Formula & Space group & System & Functional & Calculated VBM–CBM gap [eV] & lab value \\
\hline
sphalerite-type CdSe (110) & - & 4.3 Å film & GGA-PBEsol & 1.88 & bulk CdSe (zincblende, F-43m): band gap = 1.7 eV (300 K) \\
monoclinic WMoO₄ & Cm & nanosheet, 2 layers & r2SCAN+rVV10 & 1.05 & - \\
trigonal Cs₂TiF₆ & P3̄m1 & - & HSE06 & 7.04 & - \\
zinc-blende BeS & F-43m & - & HSE06@PBE & 4.10 & band gap = 5.5 eV \\
orthorhombic GaAl₂Sb₃ (010) & Imm2 & 19.8 Å film & GGA-PBE & 0.60 & - \\
rutile GeO₂ (100) & - & 6.6 Å film & LAK & 3.20 & bulk GeO2 (rutile, P42/mnm): band gap = 4.68 eV (10 K, optical absorption) \\
orthorhombic Ba₂Sn & Pnma & - & WC & 0.00 & - \\
alpha-cristobalite SiO₂ & P4₃2₁2 & - & HSE06 & 7.42 & SiO2 (phase not stated): band gap = 9.0 eV (300 K) \\
AlP3O9 & Cc & - & mBJ & 7.89 & - \\
monoclinic CsK₃SeS₅ & Cm & - & HSE06 & 2.28 & - \\
ScSe & - & (001) film, about 8 Å thick & LDA+SOC & 0.00 & - \\
hexagonal LaH₂F & P6/mmm & - & r²SCAN & 2.83 & - \\
tetragonal In₂Te₅ & I4/m & - & TPSS & 0.84 & - \\
2H-SiGe (112̄0) & - & 9.9 Å film, hydrogen-capped & GGA-PBE & 1.37 & Si0.5Ge0.5 (alloy, amorphous): optical gap = 1.43 eV (film, hydrogenated a-Si,Ge:H, about 50 at.% Ge, magnetron sputtered, Tauc plot) \\
orthorhombic Ge₂SSe & Pmc2₁ & nanosheet, 3 layers & HSE06@PBE & 1.49 & bulk Ge2SSe (alloy, Pnma): band gap = 1.38 eV (polarised absorption and photoreflectance) \\
GaAl3P3As & R3m & - & HSE06 & 2.04 & - \\
monoclinic BaSeS₃ (001) & P2₁/m & 13.6 Å film & HSE06@PBE & 2.00 & - \\
trigonal SnSSe & P3m1 & - & HSE06 & 1.45 & SnSSe (alloy, P-3m1): band gap = 1.59 eV (nanostructure, diffuse reflectance) \\
cubic K₂PdF₆ & Fm3̄m & - & HSE06@PBE & 4.42 & - \\
monoclinic ZrSeS₂ & Pm & nanosheet, 1 layer & HSE06@PBE & 1.85 & - \\
monoclinic GaNbO₄ (110) & C2/m & 10.8 Å film & HSE06@PBE & 5.38 & - \\
wurtzite ZnS & - & - & GGA-PBE & 2.30 & band gap = 3.91 eV (2H, 2 K, gap at Gamma) \\
1T-TiSe2 & P-3m1 & sheet, 1 layer & r2SCAN+D3(BJ)-ATM & 0.00 & TiSe2 (normal phase, 2 trilayers, P-3m1): band gap = 0.05 eV (few layers, film, 2 layers, 300 K, ARPES lineshape fitting) \\
rhombohedral Ga₂SeS & R3m & nanosheet, 3 layers & GGA-PBE & 1.37 & - \\
K2MgZnF6 & Fm-3m & - & HSE06 & 7.86 & - \\
trigonal CdZn₂Se₃ (112̄0) & P3m1 & 8.3 Å film & HSE06@PBE & 2.46 & - \\
B1 ZnO & - & - & WC & 0.86 & ZnO (hexagonal): band gap = 3.2 eV (300 K, direct) \\
rhombohedral InAlPAs (112̄0) & R3m & 12.2 Å film & r2SCAN+rVV10 & 1.30 & - \\
cubic RbBr (110) & Pm3̄m & 22.4 Å film & PBE+D3(BJ) & 3.96 & bulk RbBr (Fm-3m): band gap = 7.7 eV (single crystal) \\
orthorhombic TaW₂CN₂ (010) & Amm2 & 4.4 Å film & GGA-PBE & 0.00 & - \\
fluorite-type SrF₂ (110) & - & 10.0 Å film & GGA-PBEsol & 5.61 & - \\
trigonal In₃P₂As (112̄0) & P3m1 & 10.5 Å film & LDA & 0.86 & - \\